Within r²SCAN, MgAg5Zn4 [C2221] is found to have a volume of 16.0 Å³ per atom. ZrNbCAs [P-3m1] was studied in r²SCAN, where its volume equals 15.3 Å³ per atom. Within r²SCAN, TlF3 [R-3c] is found to have a volume of 15.7 Å³ per atom. In experiments on TlF3 (Pnma), the volume is 12.25 Å³/atom (diffraction). La5YF18 [Cm] was studied in r²SCAN, where its volume equals 13.3 Å³ per atom. Within GGA-PBE, La2BI2 [P-3m1] is found to have a volume of 37.0 Å³ per atom. Within GGA-PBEsol, Li2Sb [Pmmn] is found to have a volume of 19.0 Å³ per atom. Experiment gives Li2Sb (P-62c) a volume of 19.83 Å³/atom (diffraction). Within r²SCAN, Ba2PaSbO6 [R3] is found to have a volume of 17.1 Å³ per atom. Within HSE06+D3, Li2Ba2SiH2 [P-3m1] is found to have a volume of 20.2 Å³ per atom. Within r2SCAN+rVV10, Na2PtBr6 (disodium hexabromoplatinate) [P21/c] is found to have a volume of 26.6 Å³ per atom. Within r2SCAN+rVV10, LiBaZn3As3 [R3m] is found to have a volume of 21.2 Å³ per atom. Within r2SCAN+rVV10, NaAlGeSe4 [I222] is found to have a volume of 26.3 Å³ per atom. Within r²SCAN, ThPdSn [P-62m] is found to have a volume of 24.5 Å³ per atom.